First-principles data

PBEsol gives a neutral Ti vacancy (next to 6 N) in Ti3CN2 (P4/nmm) (48-atom cell) a density of states within about 0.4 eV of the Fermi level of 0.308 states/eV per atom.
vdW-DF3-opt2 predicts that the (100) surface of In8Se (I4/mmm) (11.3 Å film) has a theoretical band gap of 0.0 eV.
PBEsol predicts that a Ti substitutional on Hf (Ti(Hf)) (site 2 of 4) in Hf4 N3 (R3m, #160) (on 1 of 16 sublattice sites) (remark: doubtful) has a net spin moment of the cell of 0.208 μB.
r2SCAN predicts that the (100) Ge2 Pd2 U1 surface (I4/mmm, #139) (film 8.2 angstroms in thickness) (remark: not the ground state) has a density of states within about 0.2 eV of the Fermi level of 0.861 states/eV per atom, a spin polarisation near the Fermi level of 29.82 % and a largest spin moment on one atom of 2.829 μB.
WC predicts that Ga5 Pt1 U1 (P4/mmm, #123) (remark: not the ground state; doubtful) has a spin polarisation near the Fermi level of 40.39 % and a largest spin moment on one atom of 0.877 μB. Experimentally, it has an ordered moment of 0.25 μB (tetragonal, for U).
PBEsol+DMFT predicts that Ba4Rh2AgAuN2 (I4/mmm) has a largest lasting moment of a d shell in the paramagnet of 0.058 μB, a largest instantaneous moment of a d shell of 1.183 μB and a mass enhancement of the quasiparticles of 1.041.
optB88-vdW predicts that a neutral C vacancy (site 5 of 7) in GeSi7C7Sn (Cm) (48-atom cell, from the pure elements) (remark: doubtful: it includes the strain energy of another functional's geometry) has a formation energy of 1.3 eV.
r2SCAN predicts that the (110) In2 Zn1 Zr3 surface (P4/mmm, #123) (film 8.7 angstroms in thickness) has a mean distance to the nearest neighbour of 2.970 Å, a distance between the film's outermost nuclei of 6.908 Å and a shortest distance between two atoms of 2.847 Å.
r²SCAN+SOC predicts that a Hf substitutional on Zr (Hf(Zr)) (8-fold site) in Pb3 Te1 Zr5 (P6₃/mcm, #193) (on 1 of 20 sublattice sites) (remark: doubtful: it includes the strain energy of another functional's geometry) has a substitution energy of 0.5 eV.
MACE-MPA-0 (machine-learned potential) predicts that a Sc substitutional on Hf (Sc(Hf)) in Hf1 Pd1 Sn1 (P6₃mc, #186) (on 1 of 12 sublattice sites) has a substitution energy of -0.5 eV.
SevenNet-l3i5 (machine-learned potential) gives Fe1 Ir1 Si2 Y1 (I-4m2, #119) a lowest optical phonon at the zone centre (negative if imaginary) of 122.0 cm⁻¹.
MACE-MPA-0+D3(BJ) (machine-learned potential) predicts that a neutral Al interstitial in LiAgAl2S4 (I-4) (32-atom cell, from the pure elements) has a formation energy of 2.9 eV.
WC predicts that an I substitutional on Te (I(Te)) (3-fold site) in Chevrel-phase Mo₃Te₄ (on 1 of 16 sublattice sites) (remark: doubtful: it includes the strain energy of another functional's geometry) has a substitution energy of -0.5 eV.
vdW-DF-cx gives a freestanding sheet of ordered In₀.₅Ga₀.₅Te (remark: doubtful) an ionization energy of 5.3 eV.
HISS predicts that a neutral In-on-Al antisite in Ag6InAl (R-3) (32-atom cell) has a density of states within about 0.4 eV of the Fermi level of 0.226 states/eV per atom.
r2SCAN predicts that Au2 Zr1 (I4/mmm, #139) has a density of states within about 0.2 eV of the Fermi level of 0.547 states/eV per atom and a mean Fermi velocity of 2.582 10⁵ m/s.
HSE06 gives Ge substituting for Si in TiIrCoSi (F-43m) (1 in 8) (remark: not the ground state) a theoretical widest gap near the Fermi level of 1.013 eV, a theoretical gap between filled and empty levels of 1.013 eV, a net spin moment of the cell of 16 μB and a largest spin moment on one atom of 1.809 μB.
HSE06 predicts that a neutral Te-on-Se antisite defect (Te(Se)) in ordered CaSe₀.₅Te₀.₅ (P4/mmm, #123) (32 atoms/cell) has a theoretical widest gap near the Fermi level of 2.512 eV and a theoretical gap between filled and empty levels of 2.512 eV.
r²SCAN+rVV10 predicts that Fe2CoGe (F-43m) has a density of states within about 0.4 eV of the Fermi level of 0.621 states/eV per atom, a spin polarisation near the Fermi level of -32.95 % and a largest spin moment on one atom of 2.851 μB.
rVV10 gives a neutral Se vacancy (site 1 of 2) in Pd3Se4 (R-3m) (28-atom cell, Pd-rich) a formation energy of 1.0 eV.
r²SCAN+D3(BJ) predicts that the (100) Ag2 S1 Sn1 Te2 surface (Cmc2₁, #36) (film 13.2 angstroms in thickness) has an ionization energy of 5.1 eV.
r²SCAN+SOC gives the (110) Ca1 Ge2 Zn3 surface (C2/m, #12) (film 7.8 angstroms in thickness) a density of states within about 0.2 eV of the Fermi level of 0.205 states/eV per atom.
r²SCAN+rVV10 gives an Ir substitutional on Rh (Ir(Rh)) in Pt3 Rh1 (I4/mmm, #139) (on 1 of 8 sublattice sites) a substitution energy of 0.3 eV.
PBEsol predicts that AuCu4Ag2In2 (C2/m) has a volume of 15 Å³ per atom.
PBEsol gives the (100) surface of Ru3Ga2Al (Cmmm) (6.3 Å film) a surface energy of 2.2 J/m².
SevenNet-l3i5 (machine-learned potential) gives ZrMoSi (Pnma) a formation energy of -0.7 eV per atom.
r2SCAN predicts that a Si substitutional on Al (Si(Al)) (next to 1 C and 3 N) in Al6 C3 N2 (R-3m, #166) (on 1 of 24 sublattice sites) has a lattice constant a of 3.252 Å, a lattice constant c of 40.03 Å, a mean distance from the doped site to its 4 nearest neighbours of 1.859 Å and a change in volume per atom of -0.836 %.
PBEsol gives the (110) Rh5 Si1 Zn4 surface (P4/mmm, #123) (film 4.2 angstroms in thickness) a work function of 4.9 eV.
r2SCAN gives the (100) In1 Pt2 U2 surface (P4₂/mnm, #136) (film 14.8 angstroms in thickness) a density of states within about 0.2 eV of the Fermi level of 1.052 states/eV per atom, a spin polarisation near the Fermi level of 32.26 % and a largest spin moment on one atom of 2.533 μB.
r2SCAN gives Ti5Zn2Al (I4/mmm) a volume of 16 Å³ per atom.
r2SCAN gives the (11-20) Fe1 I1 O6 Rb1 surface (P312, #149) (film 7.5 angstroms in thickness) an electron affinity of 6.1 eV.
r2SCAN predicts that Pt substituting for Pd in V5Pd (C2/m) (1 in 4) has a density of states within about 0.4 eV of the Fermi level of 0.963 states/eV per atom.